Computed values

formula & space group & theory & remark & net spin moment [Bohr magnetons per atom] & experiment \\
\hline
monoclinic Ag$_2$InSbO$_6$ & C2/c & r2SCAN+rVV10 & the magnetic order is undecided & 0.00 & - \\
orthorhombic Y$_4$Rh$_7$Ge$_6$ & Cmmm & r²SCAN & - & 0.00 & - \\
rhombohedral TiMnCo$_4$Ge$_2$ & R$\bar{3}$m & r²SCAN & - & 0.88 & Co2Mn0.5Ti0.5Ge (alloy, Fm-3m): saturation moment per atom = 0.85 μB (low temperature compared to Tc, SQUID magnetometry) \\
tetragonal Li$_4$MgZnO$_4$ & I$\bar{4}$2m & r²SCAN & - & 0.00 & - \\
monoclinic SrHf$_2$O$_5$ & P2$_1$/c & r²SCAN & - & 0.00 & - \\
Li8Tl4Bi3Sb & P-3m1 & r2SCAN+rVV10 & - & 0.00 & - \\
Sn3GeS4 & R3 & r2SCAN+rVV10 & - & 0.00 & - \\
orthorhombic CaRhAl & Cmcm & r²SCAN & - & 0.00 & - \\
tetragonal (CH$_4$ON$_2$)$_2$(As$_4$O$_6$) & P$\bar{4}$m2 & HSE06+D3 & - & 0.00 & - \\
cubic NbMnSi & F$\bar{4}$3m & r²SCAN & - & 0.67 & - \\
rhombohedral CoBO$_3$ & R$\bar{3}$c & r2SCAN+U & - & 0.00 & - \\
Mn2MoO6 & Cm & r2SCAN+U & - & 0.89 & - \\
Ag3Sn5Bi2 & Pm & r2SCAN+rVV10 & - & 0.00 & - \\
Ni2FeF7 & P-1 & r2SCAN+U & - & 0.30 & - \\
hexagonal Y$_6$MnTe$_2$ & P$\bar{6}$2m & r²SCAN & - & 0.07 & - \\
orthorhombic Mn$_2$AlSi$_3$B$_{24}$ & Pmn2$_1$ & r²SCAN & - & 0.00 & - \\
triclinic In$_2$SiO$_3$ & P1 & r²SCAN & - & 0.00 & - \\
CaY3Co4C4 & P-42m & r²SCAN & - & 0.00 & - \\
trigonal Tl$_2$UO$_6$ & P321 & r2SCAN+rVV10 & - & 0.00 & - \\
orthorhombic NbCoPd$_4$ & Amm2 & r²SCAN & - & 0.00 & - \\
orthorhombic dilithium cuprate & Immm & r2SCAN+U & - & 0.00 & saturation moment per atom = 0.198 μB (single crystal, in a saturating field, 1.45 K, pulsed-field magnetization to 60 T) \\
orthorhombic FrNdCdPo$_2$Te & Cmcm & r2SCAN+rVV10 & 4f moments left out & 0.00 & - \\
monoclinic YScTe$_3$ & P2/c & r2SCAN+rVV10 & - & 0.00 & - \\
monoclinic CdTh$_5$Se$_4$ & C2/m & r2SCAN+rVV10 & - & 0.00 & - \\
NiIn2O5 & P-1 & r2SCAN+U & the magnetic order is undecided & 0.00 & - \\
tetragonal Mg2Rh5ZnB2 & P4/mbm, #127 & r²SCAN & - & 0.00 & - \\
tetragonal Mg$_3$IrO$_5$ & P$\bar{4}$2$_1$m & r²SCAN & the magnetic order is undecided & 0.00 & - \\
trigonal Ag$_2$ZnSb & P$\bar{3}$m1 & r2SCAN+rVV10 & - & 0.00 & - \\
orthorhombic Sn$_2$Sb$_2$O$_5$ & C222$_1$ & r2SCAN+rVV10 & - & 0.00 & - \\
orthorhombic SrMnGa$_2$O$_6$ & Pnma & r2SCAN+U & the magnetic order is undecided & 0.30 & - \\
tetragonal MnCo$_2$As$_2$ & P4mm & r2SCAN+rVV10 & - & 0.72 & - \\
tetragonal Li$_3$BaHoO$_4$ & P$\bar{4}$2m & r²SCAN & 4f moments left out & 0.00 & - \\